Computed values

compound & space group & case & functional & remark & result & measured \\
\hline
In$_{2}$O$_{3}$ & R$\bar{3}$, No. 148 & - & r2SCAN+rVV10 & - & C33 176.7 GPa; C44 52.38 GPa; Poisson's ratio (Hill) 0.302; longitudinal sound speed in the polycrystalline material 5.781 km s⁻¹; transverse acoustic velocity v$_{T}$ in polycrystalline form 3.076 km s⁻¹; elastic Debye temperature θ$_{D}$ 431.7 K & - \\
MgZnSSe & R3m & - & HSE06@PBE & - & calculated lowest direct bandgap 1.884 eV & - \\
HfCl$_{4}$ & P2/c, No. 13 & - & r2SCAN+D3(BJ) & - & mean atomic volume 26.8 Å^3/atom & volume = 27.35 Å³/atom (diffraction) \\
GeTiO$_{3}$ & Pm$\bar{3}$m, No. 221 & - & HSEsol & - & calculated energy gap 3.12 eV & - \\
Ni2AsBi & P-6m2 & -0.75% biaxial strain in the (0001) plane & PBEsol & - & mean atomic volume 16.3 Å^3/atom & - \\
TiWSe$_{2}$Te$_{2}$ & P3m1, No. 156 & - & PBE+D3(BJ) & - & mean atomic volume 22.5 Å^3/atom & - \\
Pt$_{2}$VSe$_{6}$ & - & two-dimensional structure & PBE & - & formation energy per atom -0.41 eV/atom & - \\
Ga$_{2}$O$_{3}$ & R3m, No. 160 & in the unit cell of Al$_{2}$O$_{3}$ & PBEsol & without LO-TO splitting & highest Γ-point phonon frequency 857 cm⁻¹ & unstrained Ga2O3 (β, C2/m): highest zone-centre phonon = 772 cm⁻¹ (298 K, Ag(10), highest Raman-active mode) \\